Crystal & Space group & System & Functional & Calculated minimum direct energy gap [eV] & expt. \\
\hline
Pb2InNbO6 & Pmm2 & - & rev-vdW-DF2 & 2.481 & - \\
α-Rh2O3 & - & +0.8% biaxial strain in the (0001) plane & r2SCAN & 1.165 & unstrained Rh2O3 (III, Pbca): band gap = 1.2 eV \\
ordered Zr0.25Hf0.75O2 & #25 & - & HSE06 & 6.137 & - \\
NaAg2NbS4 & I-42m & - & HSE06@PBE & 2.222 & - \\
PtSnSe4 & - & sheet & PBE & 1.464 & - \\
Al2CaSi2O8 & #165 & - & PBEsol0 & 7.129 & - \\
Ga7P6As & #8 & - & PBE0 & 3.211 & - \\
TlScF4 & P4/mmm & +1% uniaxial strain along [001] & PBE0 & 6.672 & - \\
ordered GaP0.5As0.5 & #156 & - & PBE & 0.703 & GaP0.5As0.5 (alloy, F-43m): smallest direct gap = 2.04 eV (polycrystal, 1e+17 carriers per cm³, 300 K, electroreflectance) \\
ordered ZnS0.8Se0.2 & #160 & - & vdW-DF-cx & 1.747 & - \\
rutile FeF2 & #136 & -0.5% uniaxial strain along [001] & PBE & 0.363 & - \\
rock-salt RbH & Fm-3m & - & r2SCAN & 3.324 & optical gap = 4.91 eV (at an unstated temperature, by optical transmission) \\
ordered MoSe0.5Te1.5 & #156 & -3% uniaxial strain along [0001] & LDA & 0.916 & - \\
GeSb2Te4 & - & sheet & WC & 0.496 & - \\
Al4Sb3Bi & #8 & on the lattice of Ga4Sb3Bi & PBEsol & 0.765 & - \\
Cd6SSe2Te3 & Cm & -2.25% biaxial strain in the (001) plane, other dimensions held & HSE06@PBE & 1.012 & - \\